Calculated properties

## Ga3Pt8La3(123) surface in Immm
r2SCAN+rVV10 results
work function: 3.97 eV

## Cd2Ag3Ba in Cmmm
r²SCAN results
formation energy: -0.23 eV per atom

## manganese bismuth selenide (Bi2MnSe4) in C2/m
r2SCAN+rVV10 results
formation energy: -0.58 eV per atom

## 2H-silver gallium oxide in P63/mmc
HSE results
calculated minimum direct band gap: 3.47 eV
calculated band gap with SOC: 2.08 eV
measured: AgGaO2 (3-layer polytype, R-3m): band gap 2.5 eV (powder, diffuse reflectance); AgGaO2 (β, cristobalite structure, Pna21): band gap 2.18 eV

## Zr2Sc2N3(31-1) surface in C2/m
r²SCAN results
γ_surf: 1.43 J/m^2

## YLaO2 in R-3m
r²SCAN results
magnetic moment: 0.00 μB per atom

## SnPt2Y(10-11) surface in P63/mmc
r²SCAN results
work function: 3.39 eV

## BaHf(BO3)2 in R-3
r²SCAN results
cell volume per atom: 13.0 Å^3/atom
measured: BaHf(BO3)2 (R3c): volume 13.00 Å³/atom (295 K, diffraction)

## SnAu2Na3(010) surface in Fmm2
r²SCAN results
γ_surf: 0.34 J/m^2

## AgBa2Te4(113) surface in P-4m2
r²SCAN results
work function: 4.29 eV

## stannite-type MnCu2GeTe4
r²SCAN results
formation energy: -0.23 eV per atom

## In4CdSb4S in Cm
r2SCAN+rVV10 results
cell volume per atom: 32.7 Å^3/atom